DFT results

formula, space group, case, experimental value, functional, result
Ni2PAs, Amm2, -0.5% biaxial strain in the (001) plane, -, PBEsol, lattice constant a 4.884 Å; lattice constant b 3.477 Å; lattice constant c 18.31 Å; density 7.153 g/cm³; mean distance to the nearest neighbour 2.318 Å; shortest distance from P to its first shell of neighbours 2.265 Å
L10-ordered iron platinum, -, +0.5% biaxial strain in the (001) plane, "unstrained FePt (P4/mmm): a = 2.722, c = 3.7 Å; unstrained FePt (tetraferroplatinum, P4/mmm): density 15.07 g/cm³", LDA, lattice constant a 2.673 Å; lattice constant c 3.672 Å; density 15.88 g/cm³; mean distance to the nearest neighbour 2.635 Å; shortest distance from Fe to its first shell of neighbours 2.635 Å; longest distance from Fe to its first shell of neighbours 2.673 Å
quartz (silica), P3221, +2.25% uniaxial strain along [0001], "SiO2 (low quartz, P3121): a = 4.914, c = 5.406 Å (298 K, synthetic, containing Li and Al in solid solution); unstrained SiO2 (α-quartz (low quartz), P3121): density 2.65 g/cm³", PBEsol, lattice constant a 4.955 Å; lattice constant c 5.576 Å; density 2.525 g/cm³; mean distance to the nearest neighbour 1.621 Å; shortest distance from Si to its first shell of neighbours 1.621 Å; longest distance from Si to its first shell of neighbours 1.625 Å
colquiriite-type LiCaVF6, P-31c, -, "a = 5.131, c = 9.78 Å (LiCaAlF6 type)", PBE+U, lattice constant a 5.223 Å; lattice constant c 9.906 Å
GeBiSbTe4, R3m, -2% biaxial strain in the (0001) plane, -, PBEsol, lattice constant a 4.184 Å; lattice constant c 40.55 Å; density 7.406 g/cm³; mean distance to the nearest neighbour 2.977 Å; shortest distance from Te to its first shell of neighbours 2.866 Å; longest distance from Te to its first shell of neighbours 3.347 Å
Pt7GeSi, P3m1, -, -, PBE, lattice constant a 4.366 Å; lattice constant c 8.549 Å; density 17.25 g/cm³; mean distance to the nearest neighbour 2.528 Å
SnNiRbO4, Pnma, -, -, PBE+U, lattice constant a 7.619 Å; lattice constant b 6.322 Å; lattice constant c 9.593 Å
Nb2Ta2HfC5, Imm2, +3% biaxial strain in the (001) plane, -, PBE, lattice constant a 3.288 Å; lattice constant b 4.635 Å; lattice constant c 15.69 Å; density 10.92 g/cm³; mean distance to the nearest neighbour 2.263 Å; shortest distance from Hf to its first shell of neighbours 2.302 Å
ZnPdBaAs2, C2/m, -, -, PBE, lattice constant a 13.03 Å; lattice constant b 4.294 Å; lattice constant c 8.644 Å; density 6.710 g/cm³; mean distance to the nearest neighbour 2.737 Å; β of the conventional cell 110.0 °
GeTaCSn, Pmm2, at 10 GPa, -, PBE, lattice constant a 3.151 Å; lattice constant b 3.659 Å; lattice constant c 6.342 Å; density 8.728 g/cm³; mean distance to the nearest neighbour 2.211 Å; shortest distance from Ta to its first shell of neighbours 2.045 Å
In3Ga2AlAsN5, P3m1, at 4 GPa, -, PBEsol, lattice constant a 3.411 Å; lattice constant c 34.62 Å; density 6.242 g/cm³; mean distance to the nearest neighbour 2.032 Å; shortest distance from Al to its first shell of neighbours 1.828 Å; longest distance from Al to its first shell of neighbours 2.031 Å
ZrCuKS3, Cmcm, -1% biaxial strain in the (100) plane, "ZrCuKS3 (Cmcm): a = 3.73, b = 13.915, c = 9.754 Å (single crystal, 113 K, single-crystal X-ray diffraction, on the paper's own axes)", PBE, lattice constant a 3.776 Å; lattice constant b 14.20 Å; lattice constant c 9.728 Å; density 3.693 g/cm³; mean distance to the nearest neighbour 2.497 Å; shortest distance from S to its first shell of neighbours 2.285 Å
Ta2Zn2Ni2O9, P-3c1, -, -, PBE+U, lattice constant a 5.210 Å; lattice constant c 14.23 Å
TiZrHf2Se8, P-3m1, +1.2% biaxial strain in the (0001) plane, -, r2SCAN+D3(BJ), lattice constant a 3.755 Å; lattice constant c 24.41 Å; density 6.281 g/cm³; mean distance to the nearest neighbour 2.652 Å; shortest distance from Ti to its first shell of neighbours 2.598 Å; longest distance from Ti to its first shell of neighbours 2.598 Å
Ta2ScYO8, P2, -, -, LDA, lattice constant a 4.964 Å; lattice constant b 5.480 Å; lattice constant c 5.129 Å; density 7.446 g/cm³; mean distance to the nearest neighbour 1.953 Å; β of the conventional cell 94.51 °
Ta2Ru2IrCo3, C2/m, -1.5% biaxial strain in the (001) plane, -, PBEsol, lattice constant a 8.960 Å; lattice constant b 5.246 Å; lattice constant c 5.305 Å; density 15.02 g/cm³; mean distance to the nearest neighbour 2.596 Å; shortest distance from Ru to its first shell of neighbours 2.596 Å
YbPbTe2, R-3m, -, -, PBEsol, lattice constant a 4.482 Å; lattice constant c 22.14 Å; density 8.219 g/cm³; mean distance to the nearest neighbour 3.155 Å
GeSb2Se2Te2, R3m, -, -, rVV10, lattice constant a 4.223 Å; lattice constant c 40.73 Å; density 5.774 g/cm³; mean distance to the nearest neighbour 2.935 Å
CdB2HfO6, R-3, at 3 GPa, -, PBEsol, lattice constant a 4.886 Å; lattice constant c 15.39 Å; density 6.397 g/cm³; mean distance to the nearest neighbour 1.539 Å; shortest distance from O to its first shell of neighbours 1.377 Å; longest distance from O to its first shell of neighbours 1.377 Å
ordered GaAs0.5Sb0.5, P-4m2, at 2 GPa, -, PBEsol, lattice constant a 4.141 Å; lattice constant c 11.63 Å; density 5.598 g/cm³; mean distance to the nearest neighbour 2.516 Å; shortest distance from Ga to its first shell of neighbours 2.473 Å; longest distance from Ga to its first shell of neighbours 2.589 Å
MoTaS2Se2, -, 2D slab, -, PBEsol, lattice constant a 3.297 Å; lattice constant b 5.699 Å; mean distance to the nearest neighbour 2.453 Å; height between the outermost atoms 3.430 Å
Mo2WHfN4, P2/m, at 6 GPa, -, PBE, lattice constant a 4.963 Å; lattice constant b 2.902 Å; lattice constant c 5.754 Å; density 12.23 g/cm³; mean distance to the nearest neighbour 2.186 Å; shortest distance from N to its first shell of neighbours 2.169 Å
SnTiPb2O6, I4mm, -0.5% biaxial strain in the (001) plane, -, PBEsol, lattice constant a 5.625 Å; lattice constant c 8.127 Å; density 8.743 g/cm³; mean distance to the nearest neighbour 2.069 Å; shortest distance from O to its first shell of neighbours 1.871 Å; longest distance from O to its first shell of neighbours 2.083 Å
WOSe, P-6m2, -3% uniaxial strain along [0001], -, rev-vdW-DF2, lattice constant a 3.037 Å; lattice constant c 11.49 Å; density 10.09 g/cm³; mean distance to the nearest neighbour 2.313 Å; shortest distance from W to its first shell of neighbours 2.119 Å; longest distance from W to its first shell of neighbours 2.506 Å
silicon carbide (SiC), P63/mmc, -, SiC (phase not stated): density 3.2 g/cm³ (fibre), rev-vdW-DF2, lattice constant a 3.101 Å; lattice constant c 6.988 Å; density 2.288 g/cm³; mean distance to the nearest neighbour 1.791 Å
ordered Sn0.3Ge0.7, R3m, -, -, PBEsol, lattice constant a 4.204 Å; lattice constant c 51.53 Å; density 5.461 g/cm³; mean distance to the nearest neighbour 2.532 Å
CoTiSi, P-62m, -3% uniaxial strain along [1-100], -, PBE, lattice constant a 5.898 Å; lattice constant c 3.754 Å; density 5.837 g/cm³; mean distance to the nearest neighbour 2.388 Å; shortest distance from Ti to its first shell of neighbours 2.554 Å; longest distance from Ti to its first shell of neighbours 3.093 Å
AlAgSSe, Cc, -0.75% biaxial strain in the (010) plane, -, PBE, lattice constant a 8.254 Å; lattice constant b 8.388 Å; lattice constant c 6.701 Å; density 4.406 g/cm³; mean distance to the nearest neighbour 2.379 Å; shortest distance from Ag to its first shell of neighbours 2.549 Å
ZrHf2CN2, C2, -2.4% biaxial strain in the (001) plane, -, PBE, lattice constant a 5.486 Å; lattice constant b 9.523 Å; lattice constant c 5.692 Å; density 11.51 g/cm³; mean distance to the nearest neighbour 2.253 Å; shortest distance from Hf to its first shell of neighbours 2.242 Å
zinc thiogallate (ZnGa2S4), P-42m, -, ZnGa2S4 (phase not stated): density 3.8 g/cm³ (defect chalcopyrite structure uncertain), PBEsol, lattice constant a 5.154 Å; lattice constant c 5.318 Å; density 3.915 g/cm³
W3TaS2Se6, Pm, -, -, PBE+D3(BJ), lattice constant a 5.688 Å; lattice constant b 3.281 Å; lattice constant c 12.51 Å; density 9.033 g/cm³; mean distance to the nearest neighbour 2.502 Å; β of the conventional cell 90.01 °
Ge2Si3C3Sn2, R3m, -, -, rev-vdW-DF2, lattice constant a 3.288 Å; lattice constant c 53.62 Å; density 4.991 g/cm³; mean distance to the nearest neighbour 2.089 Å